formula & symmetry & case & functional & remark & result & measured \\
\hline
RuCoNi & P21/m & (001) surface, 12.3 Å film & PBEsol & - & surface energy γ 2.83 J m⁻² & - \\
hexagonal AlCWZr & P-6m2 & Nb on the Zr site (NbZr), on 1 of 8 sublattice sites & r2SCAN & - & density of states N(E) averaged over approximately EF ± 0.4 eV 0.469 states/eV per atom & - \\
Bi3Se4 & R-3m & - & PET-OMat-S (machine-learned potential) & doubtful: it includes the strain energy of another functional's geometry & formation enthalpy -0.29 eV per atom & formation enthalpy = -204.5 kJ/mol (powder, 298 K, EMF of concentration cells) \\
monoclinic CdHg2Se6Zn3 & Cm & - & MACE-MPA-0 (machine-learned potential) & without LO-TO splitting & maximum zone-center phonon frequency (no LO-TO splitting) 192 cm^-1 & - \\
Ni(111) slab & - & 8.1 Å thick & PBE & - & surface energy γ 1.90 J m⁻² & Ni (Fm-3m): mean surface energy = 1.86 J/m² (in ultra high vacuum or helium) \\
monoclinic Ca2InN & P2_1/m & S on the N site (SN), on 1 of 8 sublattice sites & LDA & doubtful: it includes the strain energy of another functional's geometry & substitution energy -1.82 eV & - \\
hexagonal diamond Si(11-20) slab & - & d_slab = 15.3 Å, hydrogen termination & r2SCAN & - & calculated lowest direct bandgap 1.396 eV & bulk Si (phase not stated): smallest direct gap = 3.4 eV (4.2 K, at the Γ point) \\
monoclinic C4Nb2TaTi & P2/m & neutral Nb vacancy (VNb) (site 1 of 2), simulation box of 32 atoms & PBEsol & - & density of states N(E) averaged over approximately EF ± 0.4 eV 0.280 states/eV per atom & - \\
hexagonal MoRh(11-20) slab & P-6m2 & 8.2 Å thick & PBE & - & work function φ 4.47 eV & - \\
rhombohedral AsSbSeTe2 & R3m & free-standing 2D crystal, layer count 2 & HSE06@PBE & doubtful & electron affinity χ 4.08 eV & - \\
trigonal AlCu2InSe4 & P-3m1 & neutral Al vacancy (VAl), pure-element reservoirs, 32-atom supercell & PET-OMat-S (machine-learned potential) & - & energy of formation 3.45 eV & - \\
tetragonal FeGe2Ru3Zn2 & I4mm & - & PBE & - & mean atomic volume 13.7 Å³/atom & - \\
trigonal SSeW & P-3m1 & free-standing 2D crystal, layer count 2 & vdW-DF-cx & - & ionization potential (IP) 5.74 eV & - \\
Sc3CoC4 & Immm & (010) surface, 10.7 Å film & PET-OMat-S (machine-learned potential) & - & surface energy γ 2.08 J m⁻² & - \\
1T-PtSe2 & - & free-standing 2D crystal, layer count 2 & LDA & - & calculated lowest direct bandgap 0.760 eV & - \\
monoclinic Mg3O5Zn2(100) slab & C2/m & 17.1 Å thick & PBE & doubtful: it includes the strain energy of another functional's geometry & surface energy γ 2.89 J m⁻² & - \\
monoclinic MnP4Rh(110) slab & P2/m & 9.7 Å thick & LDA & - & density of states N(E) averaged over approximately EF ± 0.2 eV 0.528 states/eV per atom; spin polarisation in the vicinity of the Fermi level -12.21 %; maximum local spin moment 0.397 μB & - \\
ferroelectric LiO3Ta & - & neutral antisite Ta on the Li sublattice (TaLi), simulation box of 40 atoms & optB88-vdW & - & cell spin magnetic moment 1.999 μB; maximum local spin moment 0.688 μB & - \\
rhombohedral F2NaTl & R-3m & Pb on the Na site (PbNa), on 1 of 7 sublattice sites & PBEsol & doubtful & substitution energy 2.16 eV & - \\
MoO3-II & - & free-standing 2D crystal, layer count 2 & WC & - & ionization potential (IP) 8.47 eV & MoO3 (Pnma): ionisation energy = 9.5 eV \\
MoPb2 & P6222 & (0001) surface, 12.6 Å film & PW91 & doubtful: the cell's symmetry or starting geometry may have kept it from a lower structure & work function φ 3.90 eV & - \\
CoTi & - & film with its surfaces parallel to the (110) planes, approx. thickness 8 Å, Ga instead of the outermost Ti & PBE & - & total magnetic moment per atom 0.25 μB per atom & - \\
AlF4K & - & film with its surfaces parallel to the (100) planes, approximately 7 Å thick, indexed in the unit cell of the ordered structure & PBE & - & electron affinity χ 2.70 eV & - \\
monoclinic AlGa3Sb4(010) slab & Cm & 10.8 Å thick & PBEsol & - & ionization potential (IP) 4.59 eV & - \\
triclinic S3SeSn2 & P-1 & neutral Se interstitial (Se(i)), pure-element reservoirs, 24-atom supercell & PBEsol & doubtful: it includes the strain energy of another functional's geometry & energy of formation 1.62 eV & - \\
orthorhombic S3TeVW & Pmn2_1 & - & PBE+D3(BJ) & doubtful & density of states N(E) averaged over approximately EF ± 0.4 eV 0.487 states/eV per atom & - \\
D022 NbPd3 & I4/mmm & (100) surface, 7.8 Å film & PBE & - & density of states N(E) averaged over approximately EF ± 0.2 eV 0.925 states/eV per atom & - \\
monoclinic GeO2Pb & Pc & - & HSE06@PBE & - & calculated Eg 2.34 eV & - \\
hexagonal C2NbSi & P6_3mc & Bi on the Si site (BiSi), on 1 of 8 sublattice sites & PW91 & - & density of states N(E) averaged over approximately EF ± 0.4 eV 0.383 states/eV per atom & - \\
monoclinic Ag2PbSe4Sn & C2 & - & HSE06@PBE & - & calculated Eg 1.04 eV & - \\
TiSiO4 & P2 & - & PBEsol & doubtful: it includes the strain energy of another functional's geometry & formation enthalpy -2.94 eV per atom & - \\
KAgLi2Ta2Nb2O12 & R3 & - & PBE & - & crystal density 6.023 g/cm^3; ⟨dNN⟩ 1.988 Å; lattice parameter a 5.527 Å; c lattice constant 28.16 Å; average distance d_avg from Ag to the 3 nearest atoms 2.427 Å; average distance d_avg from K to the 3 nearest atoms 2.616 Å & - \\